NbTiPb2O6 [P4/mmm] | PBEsol | DOS near EF (about ±0.2 eV): 0.239 states/eV per atom
CdGeN2 (cadmium germanium nitride) [P3m1] | PET-OMat-S (machine-learned potential) | average volume per atom: 14.0 A^3/atom
TiTaAlC [P-3m1], P-3m1 order with 17% unlike pairs | PBEsol | ΔEf: -0.69 eV per atom
YIn2AlO6 [R3], +0.8% uniaxial strain along [0001] | r2SCAN | strain-induced change in total energy: 0.405 meV/atom | tension-positive uniaxial stress: 1.580 GPa
MnCoAs2 [Pmn2_1], at 4 GPa | PBE | average volume per atom: 13.4 A^3/atom
ordered In1.5Al0.5O3 [R3] | PBE (remark: doubtful) | hole effective mass (harmonic mean over directions): 2.704 m₀
MoWSeTe3 [P3m1], (0001) in-plane biaxial strain of -1% | rev-vdW-DF2 | a: 3.442 Å | c-axis length: 13.88 Å | ρ_calc: 8.648 g cm⁻³ | ⟨dNN⟩: 2.669 Å | shortest Se nearest-neighbour distance: 2.561 Å | maximum distance from Se to its first-shell neighbors: 2.561 Å
ordered Sc0.5In0.5N [P4/mmm], uniaxial strain ∥ [110]: +3.6% | GW (G0W0 from PBE) | computed band gap Eg: 0.59 eV
beta-Fe2PO5 [I4_1/amd], at 2.5 GPa | LDA | DOS near EF (about ±0.4 eV): 0.558 states/eV per atom | highest spin magnetic moment among all atomic sites: 3.835 μ_B [experiment: Fe2PO5 (Pnma) at ambient pressure: ordered moment 4.22 μB (for Fe, the larger of two iron sites, at 12.1 K)]
HfNb2CN2 [Immm] | PET-OMat-S (machine-learned potential) | average volume per atom: 11.5 A^3/atom
InTlTe5 [I-4], I-4 ordering, 100% unlike pairs | PBEsol | a: 7.981 Å | c-axis length: 7.355 Å | ρ_calc: 6.786 g cm⁻³ | ⟨dNN⟩: 2.868 Å
ScTaO4 [Pbcn], on the lattice of AlTaO4 | PBE | conduction-band effective mass: 0.89 m₀
MgSnN2 (magnesium tin nitride) [R3m] | MACE-MPA-0 (machine-learned potential) | G_Hill: 56.62 GPa | Hill Young's modulus EH: 148.2 GPa | elastic modulus C11: 219.8 GPa | elastic modulus C12: 91.65 GPa | elastic modulus C13: 70.16 GPa | elastic modulus C33: 258.3 GPa
ordered Ga0.5Al0.5P [P3m1], uniaxial strain ∥ [11-20]: -1.5% | optB88-vdW | hole effective mass (harmonic mean over directions): 0.304 m₀
BiAuSeTe [R3m] | PBEsol | average volume per atom: 31.3 A^3/atom
gahnite (zinc aluminate), (001) in-plane biaxial strain of -1.6% | PBE (remark: doubtful: the differences between the cells may be largely numerical noise or rounding) | conduction-band effective mass: 0.34 m₀
AgAuTe4 [P2/c] | PBEsol | lowest optical phonon frequency at Γ (imaginary shown as negative): 47.49 cm⁻¹
Li2MnCoP2 [P-4m2], -1% biaxial strain in the (001) plane | r²SCAN+rVV10 | average volume per atom: 13.0 A^3/atom
ReTiW2S8 [P3m1] | PBE+D3(BJ) (remark: doubtful) | DOS near EF (about ±0.4 eV): 0.300 states/eV per atom | degree of spin polarisation around EF: 12.14 %
InBi3SeTe5 [Cm] | PBEsol | average volume per atom: 32.6 A^3/atom
ordered W0.5Mo0.5O3 [Pmm2], (001) in-plane biaxial strain of -1.5% | LDA | strain-induced change in total energy: 9.540 meV/atom | ⟨σ∥⟩ (tension positive): -7.317 GPa
MgPbO2 [Amm2] | PBE+D3(BJ) | average volume per atom: 14.2 A^3/atom
Pd9In2Sn [P-3m1] | r2SCAN | ρ_calc: 11.25 g cm⁻³ | ⟨dNN⟩: 2.824 Å | a: 5.664 Å | c-axis length: 6.939 Å | Pd-site bond length averaged over the 12 nearest neighbours: 2.832 Å
CoZn2O3 [Cm] | PBEsol (remark: doubtful) | DOS near EF (about ±0.4 eV): 0.191 states/eV per atom
MoSSe, sheet, under an in-plane biaxial strain of +1.5% | PBEsol | lowest optical phonon frequency at Γ (imaginary shown as negative): 126.3 cm⁻¹
ordered Mg0.5Zn0.5O [P-3m1], uniaxial strain ∥ [11-20]: +1.2% | r²SCAN+D3(BJ)-ATM | hole effective mass (harmonic mean over directions): 1.329 m₀ | strain-induced change in total energy: 1.125 meV/atom | tension-positive uniaxial stress: 3.146 GPa
MnSnO3 (manganese metastannate) [R-3], same cell size and shape as MnGeO3 | PBEsol | magnetic moment per atom: 0.00 Bohr magnetons per atom
V2Ti2HfN5 [R3m], (0001) in-plane biaxial strain of +1.6% | PBE | relative change in the (0001) interplanar spacing: -1.535 %
ordered SbTe0.5Se0.5 [P3m1] | r2SCAN (remark: doubtful: it includes the strain energy of another functional's geometry) | ΔEf: -0.15 eV per atom
ZnCdCaS3 [P3m1] | MACE-MPA-0 (machine-learned potential) | average volume per atom: 25.9 A^3/atom
Cr4InAuTe8 [F-43m] | LDA | DOS near EF (about ±0.4 eV): 0.326 states/eV per atom | degree of spin polarisation around EF: 33.23 % | highest spin magnetic moment among all atomic sites: 2.942 μ_B
VTa3O10 [Pm], (001) in-plane biaxial strain of -3% | r2SCAN | maximum distance from O to its first-shell neighbors: 2.220 Å | relative change in the (001) interplanar spacing: 2.507 %